{"formula": "monoclinic tungsten diphosphide", "case": "uniaxially strained by -0.75% along [100]", "xc": "GGA-PBEsol", "mean atomic volume [Å³/atom]": 14.4, "expt.": "unstrained WP2 (C2/m): volume = 14.60 Å³/atom (diffraction)"}